First-principles data

Crystal	Symmetry	Case	Theory	Remark	Result	observed
Al2GaInN4(100) surface	I-4	11.4 Å thick film	HSEsol	-	ionization potential (IP) 5.31 eV	-
Ni3Pd2	-	(100) film, t_film ≈ 7 Å, surface ∥ parent {211}_cubic	WC	-	net magnetization 0.58 Bohr magnetons per atom	-
C11b PdZr2	-	-	DFT (PBEsol)	-	lattice parameter a 3.314 Å; c-axis lattice parameter 10.61 Å; density ρ 8.234 g/cc; mean distance to the closest neighbouring atom 2.871 Å; shortest interatomic contact 2.871 Å	a = 3.306, c = 10.894 Å (MoSi2 type); PdZr2 (amorphous): density 7.97 g/cm³ (melt-spun metallic glass, nominal composition)
Ta3WN4	Imm2	(100) surface, 7.3 Å film	r2SCAN meta-GGA	-	mean distance to the closest neighbouring atom 2.128 Å; vertical distance between the film's topmost and bottommost nuclei 5.728 Å; shortest interatomic contact 2.039 Å	-
Ga3In2PAs4(11-20) surface	R3m	4.1 Å thick film	HSE06+D3(BJ)	-	E_vac − E_CBM 3.35 eV	-
AlGa2NAs2	Imm2	-	PBE+D3(BJ)	doubtful: it includes the strain energy of another functional's geometry	ΔEf -0.30 eV per atom	-
Sn2AsBr	Pmn21	sheet, 1L	rev-vdW-DF2	-	ionization potential (IP) 5.30 eV	-
delta-MoN	P63mc	neutral Mo-site vacancy (site 2 of 2), calculated in a cell of 32 atoms	DFT-LDA	-	average outward displacement of the defect's nearest neighbors 0.002 Å; largest host-atom relaxation distance 0.125 Å	-
ordered In0.5Ga0.5Se	-	In-site Pb in a sheet, 1/9 substitution	HSE06 hybrid DFT	-	largest atomic spin magnetic moment 0.207 Bohr magnetons	-
ordered Sn0.5Si0.5O2	P21	O-site P (site 7 of 8), 1/16 substitution	DFT (PBEsol)	-	net spin magnetisation per cell 1 Bohr magnetons; largest atomic spin magnetic moment 0.317 Bohr magnetons	-
MoW2S3Se3	-	sheet	HSE06 hybrid DFT	doubtful	E_vac − E_CBM 3.55 eV	-
AlSb(110) surface	-	13.1 Å thick film	DFT (PBEsol)	-	E_vac − E_CBM 4.29 eV	electron affinity 3.65 eV (single crystal, (110) face, photoelectric threshold minus gap)
half-Heusler BiNiLu	-	neutral Bi-site vacancy, calculated in a cell of 24 atoms	DFT (PBEsol)	-	average outward displacement of the defect's nearest neighbors 0.107 Å; largest host-atom relaxation distance 0.107 Å	-
AlGaNAs(11-20) surface	R3m	3.6 Å thick film	DFT (PBEsol)	-	calculated energy band gap 2.02 eV	-
In5GaP6	P31m	(10-10) surface, 12.5 Å film	HSE06@PBE	-	calculated minimum direct band gap 1.800 eV	-
CoYC2(010) surface	Amm2	4.5 Å thick film	DFT (PBE)	-	WF 3.99 eV	-
ordered Mg0.5Zn0.5F2(100) surface	P-421m	9.5 Å thick film	DFT (PBEsol)	-	ionization potential (IP) 8.64 eV	-
CoMnB4(110) surface	Pmm2	7.1 Å thick film	PET-OMat-S (machine-learned potential)	-	surface formation energy 2.09 J m⁻²	-
In3As2Sb	P3m1	Sb-site Sn, 1/4 substitution	r2SCAN+rVV10	doubtful: it includes the strain energy of another functional's geometry	substitution energy E_sub 0.77 eV	-
PtFeSi2	P21	-	PET-OMat-S (machine-learned potential)	-	compression modulus 197 GPa	-
ordered InSe0.5S0.5	P-3m1	-	DFT-LDA	-	effective mass of electrons 0.07 mₑ	-
Mg2SnZn3S3Se3	P31m	-	PBE+D3(BJ)	-	ΔEf -0.82 eV per atom	-
KYF2I2	R3m	sheet, 1 layer	PET-MAD-S 1.6+D3(BJ) (machine-learned potential)	-	energy of cleavage 0.64 J m⁻²	-
ordered GaTe0.5Se0.5	P-6m2	-	PBE+D3(BJ)	-	lattice parameter a 3.937 Å; c-axis lattice parameter 16.21 Å	-
YbSi(001) surface	Cmcm	5.8 Å thick film	r2SCAN meta-GGA	doubtful: two programs disagree under PBEsol	electronic density of states near the Fermi level (within about 0.2 eV) 1.051 states/eV per atom	-
Sn7Si	P-43m	-	GFN1-xTB (tight binding)	-	cell volume per atom 32.5 Å³/atom	-
rock-salt RbBr(110) surface	-	12.1 Å thick film	DFT-LDA	-	ionization potential (IP) 5.28 eV	-
ordered AlP0.5As0.5	Cm	As-site Te (site 2 of 3), 1/18 substitution	DFT (PBEsol)	-	lattice parameter a 20.47 Å; lattice parameter b 3.950 Å; c-axis lattice parameter 6.827 Å; average distance from the dopant site to its 4 nearest neighbors 2.676 Å; change in average atomic volume 0.433 %	-
GaAl2In5P3Sb5	Pm	-	r2SCAN meta-GGA	-	density ρ 4.977 g/cc; mean distance to the closest neighbouring atom 2.575 Å; lattice parameter a 7.536 Å; lattice parameter b 4.354 Å; c-axis lattice parameter 14.44 Å; β (conventional cell) 99.84 °	-
WMo3SeTe7	Pm	sheet, 1 layer	PBE+D3(BJ)	-	ΔEf -0.18 eV per atom	-
ε-Sn2Au	-	-	DFT (PBE)	-	lattice parameter a 7.051 Å; lattice parameter b 7.161 Å; c-axis lattice parameter 12.12 Å	a = 6.898, b = 7.011, c = 11.773 Å (diffraction, on the paper's own axes)
hR6-CaSi2(11-20) surface	-	9.7 Å thick film	PBE+D3(BJ)	-	WF 3.64 eV	-